First-principles data

SnS2, 2D sheet, bilayer, parallel stacking, S above subsurface S; hybrid DFT (HSE06); E_vac − E_VBM: 7.32 eV
Ta2TiZrSi3Ge (space group Pm), 1/1 SL; MS2 (remark: doubtful: it includes the strain energy of another functional's geometry); formation energy: -0.30 eV/atom
WSTe, 2D sheet, 180°-twisted bilayer with S in the hollow position; optB86b-vdW (remark: doubtful: the gap is so narrow that the bands may be crossed or inverted); calculated direct gap Eg,dir: 0.438 eV
layered perovskite Ta2SrLi2O7 (space group I4/mmm); DFT (PBEsol); formation energy: -2.89 eV/atom
InTe, 2D sheet, parallel bilayer, Te-on-Te stacking; PBE+D3(BJ); interlayer binding energy of the bilayer: 0.176 J/m2
ZrHfCN (space group Pm), 2/2 SL; r2SCAN+rVV10 (remark: doubtful: it includes the strain energy of another functional's geometry); formation energy: -1.62 eV/atom
SbGaSe2S, 2D sheet, two monolayers stacked with a 180° twist, selenium above antimony; HSEsol (remark: doubtful: it includes the strain energy of another functional's geometry); interlayer binding energy of the bilayer: 0.055 J/m2
NiMnCd2O4 (space group P3m1), 1/1 SL; rSCAN (remark: not the ground state); DOS near EF (about ±0.4 eV): 0.243 states/eV per atom; spin polarisation near the Fermi level: -46.80 %; max. atomic spin moment ms: 4.286 μB
Hf2Br3Cl3 (space group P-62m); PBE+D3(BJ); calculated band-gap energy: 0.00 eV
Zn2CdMgTe4 (space group P3m1), 1/1 SL; HSEsol; calculated band-gap energy: 1.75 eV
MoSeTe, 2D sheet, two monolayers stacked with a 180° twist, tellurium above selenium; PBE+D3(BJ); a: 3.383 Å; avg. NN distance rNN: 2.595 Å; z_max − z_min of the atomic positions: 10.74 Å; spacing d between monolayer centers in the bilayer: 7.248 Å
body-centered cubic V; DFT (PBE); average volume per atom: 13.5 Å^3/atom [observed: volume = 13.85 Å³/atom (300 K, diffraction)]
YAgTe2 (space group I-42d); PET-OMat-S (machine-learned potential); bulk modulus K: 34 GPa
LiMg (space group P-3m1), 2 + 2 superlattice; LDA (VWN); DOS near EF (about ±0.4 eV): 0.466 states/eV per atom
Co6MoW (space group P-6m2); RPBE (remark: doubtful: it includes the strain energy of another functional's geometry); formation energy: -0.03 eV/atom
GaInSSe, 2D sheet, 2L, parallel, top-layer Se over bottom-layer S; HSE06@PBE (remark: doubtful); E_vac − E_VBM: 6.36 eV
WSeTe, sheet, two layers, turned 180°, Te over Se; PET-MAD-S 1.6+D3(BJ) (machine-learned potential); interlayer binding energy of the bilayer: 0.299 J/m2
AlGaSc2O6 (space group R3); DFT (PBE); average volume per atom: 10.5 Å^3/atom
TiSe2, sheet, two layers, turned 180°, Se over Ti; PBE+D3(BJ); DOS near EF (about ±0.2 eV): 0.303 states/eV per atom; interlayer binding energy of the bilayer: 0.487 J/m2
Cd2MnNiS4 (space group P3m1), 2 + 2 superlattice; DFT (PBE); formation energy: -0.44 eV/atom
InAlP2 (space group P-4m2); revPBE; electron effective mass: 0.16 mₑ
SnGe3Se2S2 (space group Pm), 2/2 SL; DFT (PBEsol); mean nearest-neighbour (NN) distance of sulfur for a coordination number of 6: 2.793 Å; mean nearest-neighbour (NN) distance of selenium for a coordination number of 6: 2.831 Å
Zn4S2TeSe (space group I-42m); DFT (PBE); average volume per atom: 23.4 Å^3/atom
PtPdGeSi (space group Pm), 1/1 SL; DFT (PBE); density: 10.45 g/cc; avg. NN distance rNN: 2.484 Å; a: 5.764 Å; cell parameter along the b axis: 3.602 Å; unit cell dimension c: 6.157 Å; angle between the a and c axes of the conventional cell: 90.03 deg
CdCl2, 2D sheet; DFT-LDA; formation energy: -1.22 eV/atom
NiFe2B3 (space group Cmcm); DFT (r2SCAN); net magnetic moment μ: 0.42 μB per atom
FeMgS2O8 (space group Amm2), 2/2 SL; DFT (PBE); max. atomic spin moment ms: 3.610 μB
NiPdCo (space group P3m1); DFT (PBEsol); density: 10.34 g/cc; avg. NN distance rNN: 2.469 Å; a: 2.590 Å; unit cell dimension c: 6.197 Å; mean nearest-neighbour (NN) distance of palladium for a coordination number of 12: 2.606 Å
TiSiGe2 (space group P-4m2), 1 + 1 superlattice; DFT-LDA; calculated band-gap energy: 0.00 eV
MoTaN2 (space group P-6m2); DFT (r2SCAN); a: 2.910 Å; unit cell dimension c: 5.724 Å; density: 12.06 g/cc; avg. NN distance rNN: 2.207 Å; mean nearest-neighbour (NN) distance of molybdenum for a coordination number of 6: 2.207 Å
Zn4SSeTe2 (space group P4mm); MACE-MPA-0 (machine-learned potential); average volume per atom: 22.2 Å^3/atom
TaWMo2As4 (space group Pmm2); DFT (PBEsol); calculated band-gap energy: 0.00 eV